DFT results

Calculations on a (100) thin film of CaMgSb2 (~9 Å thick ({100} of the parent tetragonal lattice)) with DFT-HSE06 yield a calculated bandgap energy of 0.37 eV.
Calculations on the (100) surface of GeSiC2 (Ama2) (5.3 Å film) with DFT-r2SCAN yield a calculated bandgap energy of 0.39 eV.
With r2SCAN+rVV10, we obtain for the (101) surface of Rb2PdBr4Cl2 (I4/mmm) (11.8 Å film) a calculated bandgap energy of 0.81 eV.
With PBEsol+D3(BJ), we obtain for ZnBa2CuO4 (P4/mmm) a calculated bandgap energy of 0.00 eV.
Calculations on a (100) film of HgTlCl (about 9 Å thick (on the ordered crystal's own axes)) with HISS yield a calculated bandgap energy of 1.44 eV.
Calculations on Rb2AgNbS4 (Fddd) with DFT-HSE06 yield a calculated bandgap energy of 3.14 eV.
With PBEsol+SOC, we obtain for rock-salt neptunium mononitride a calculated bandgap energy of 0.00 eV. Measurements on it find a band gap of 0 eV (NaCl type, metallic, no gap).
With DFT-HSE06, we obtain for Cu5Zn2Al(100) (I4/mmm) (7.4 Å slab) a calculated bandgap energy of 0.00 eV.
Calculations on the (010) surface of Au3Sb2 (Pbam) (4.2 Å film) with DFT-r2SCAN yield a calculated bandgap energy of 0.00 eV.
Calculations on LiAgMoO4 (I-4) with DFT-PBEsol yield a calculated bandgap energy of 2.72 eV.
With WC, we obtain for Ti4RuPd(101) (P4/mmm) (11.7 Å slab) a calculated bandgap energy of 0.00 eV.
Calculations on LaC8(10-11) (P6/mmm) (6.3 Å slab) with MGGAC yield a calculated bandgap energy of 0.00 eV.
With DFT-HSE06, we obtain for the (001) surface of Sc6Rh5Ge (Immm) (20.5 Å film) a calculated bandgap energy of 0.00 eV.
With HISS+SOC, we obtain for Cd2HgO3 (R-3m) a calculated bandgap energy of 2.24 eV.
With DFT-HSE06, we obtain for the (010) surface of Ta3Al (Cmcm) (14.2 Å film) a calculated bandgap energy of 0.00 eV. Experimentally, bulk Ta3Al (phase not stated) has a band gap of 0 eV (metallic, no gap).
Calculations on a freestanding sheet of HfZrVS6 (R3) (layer count 2) with HSE06+D3(BJ) (remark: doubtful) yield a calculated bandgap energy of 0.82 eV.
Calculations on α-copper divanadate(010) (5.1 Å slab) with DFT-PBEsol (remark: not the ground state; doubtful: the cell isn't fully relaxed) yield a calculated bandgap energy of 0.00 eV. Experiment gives bulk Cu2V2O7 (Fdd2) a band gap of 2.13 eV (powder, diffuse reflectance).
Calculations on Te6As7P (Pm) with rev-vdW-DF2 yield a calculated bandgap energy of 0.00 eV.
With DFT-HSE06, we obtain for AgAuSnTiTe4 (C2) a calculated bandgap energy of 0.49 eV.
Calculations on Y6LuGaO (F-43m) with DFT-r2SCAN yield a calculated bandgap energy of 0.00 eV.
With DFT-HSE06, we obtain for MgGa2SnN4 (Pmm2) a calculated bandgap energy of 1.76 eV.
With PBEsol+SOC, we obtain for UPTe (I4/mmm) (remark: doubtful) a calculated bandgap energy of 0.00 eV.
Calculations on perovskite gadolinium nickelate(100) (Pnma) (5.5 Å slab) with HISS yield a calculated bandgap energy of 2.18 eV.
Calculations on CuInSTe (Cc) with WC yield a calculated bandgap energy of 0.23 eV.